Simulation summary

formula; space group; system; functional; remark; ΔEf [eV atom⁻¹]; measured
rhombohedral S1 Sb2 Se1 Te1; #160; -; PBE+D3; -; -0.26; -
tetragonal strontium tin titanium oxide (Sr2SnTiO6); #123; -; GGA-PBE; -; -2.64; -
monoclinic Ge1 O6 Si2; #5; -; GGA-PBE; doubtful: it includes the strain energy of another functional's geometry; -2.29; -
ordered W0.5Mo0.5Te2; -; atomically thin sheet; GGA-PBEsol; -; -0.16; -
CdSSe4; Pmn21; -; rev-vdW-DF2; -; 0.03; -
monoclinic tin lead oxide (Sn3PbO4); #8; -; rev-vdW-DF2; -; -1.31; -
monoclinic C1 Ge1 Si2; #8; -; r²SCAN; -; 0.30; -
tetragonal intermetallic TiNbRu2; #123; -; MS2; -; -0.50; -
Fe2OS; C2/m; -; SCAN; doubtful: it includes the strain energy of another functional's geometry; -0.76; -
hexagonal B2 In1 N3; #193; -; LDA; doubtful: it includes the strain energy of another functional's geometry; -0.76; -
TlMnVF6; P321; -; PBE+U; -; -2.79; -
MgCdZn2O4; P3m1; -; r²SCAN; -; -1.82; -
CaAl2Si2-type BaMg2As2; -; -; MACE-MPA-0+D3(BJ) (machine-learned potential); -; -0.95; -
cubic thallium potassium vanadium fluoride (Tl2KVF6); #225; -; RPBE; doubtful: it includes the strain energy of another functional's geometry; -2.37; -
anatase-type tin dioxide; -; -; WC; -; -1.67; SnO2 (P42/mnm): formation enthalpy = -577.6 kJ/mol (298 K)
LaFeO3; R-3c; started as R-3c; GGA-PBEsol; -; -2.50; LaFeO3 (Pnma): formation enthalpy = -1351 kJ/mol, or -2.801 eV/atom (compiled experimental thermochemistry)